CaCd3ZnTe5 (R3m) | DFT-PBEsol (remark: doubtful) | direction-averaged optical dielectric constant 7.883 | zero-frequency electronic refractive index (directional average) 2.808
Ba4P2ClBr (P2/m) | DFT-HSE06 | calculated energy band gap 1.90 eV
Ti2SiN (R-3m) | DFT-r2SCAN | ΔEf -1.20 eV/atom
VCo3Te4 (P-43m) | DFT-r2SCAN (remark: without LO-TO splitting) | top zone-centre optical mode 292 cm⁻¹
Ba3SrTa2O9 (P-3m1), +2.4% biaxial strain in the (10-10) plane | HISS | atomic volume 15.8 Å3/atom [experiment: unstrained Ba3SrTa2O9 (P63/mmc): volume = 16.34 Å³/atom (diffraction)]
Nb5Ru (P4/mmm), +1.6% uniaxial strain along [100] | WC | density of electronic states g(E) within roughly 0.2 eV on either side of the Fermi level 0.801 states/eV per atom
Sc2InYN4 (P4mm) | mBJ | calculated energy band gap 1.37 eV
Cu2CdGeSeTe3 (Cm) | DFT-r2SCAN | ΔEf -0.27 eV/atom
Ba2FeH6 (Fm-3m) | DFT-PBEsol | ΔEf -0.54 eV/atom
NbAl2Mn3 (P4/mmm) | DFT-PBEsol | polycrystalline shear wave velocity 3.545 km s⁻¹ | Debye temperature from elastic constants 501.4 K
MnAu2Ga (Fm-3m), +2.4% uniaxial strain along [110] | SCAN+rVV10 | density of electronic states g(E) within roughly 0.2 eV on either side of the Fermi level 0.354 states/eV per atom | Fermi velocity averaged over the Fermi surface 9.359 10⁵ m/s | spin polarization P close to the Fermi level -19.11 % | largest on-site spin moment 4.119 μB
KBeP (P-6m2) | PET-MAD-S 1.6+D3(BJ) (machine-learned potential) | atomic volume 20.3 Å3/atom